DFT results

Compound & Symmetry & System & Functional & Calculated least direct gap [eV] & experiment \\
\hline
cubic Y2O3 & Ia-3 & at the r²SCAN equilibrium geometry & CAM-B3LYP & 8.82 & band gap = 5.5 eV \\
CaZn2N2 & P-3m1 & on the r2SCAN structure & r2SCANh & 1.79 & band gap = 1.9 eV (crystalline CaZn2N2, powder, 300 K, optical absorption) \\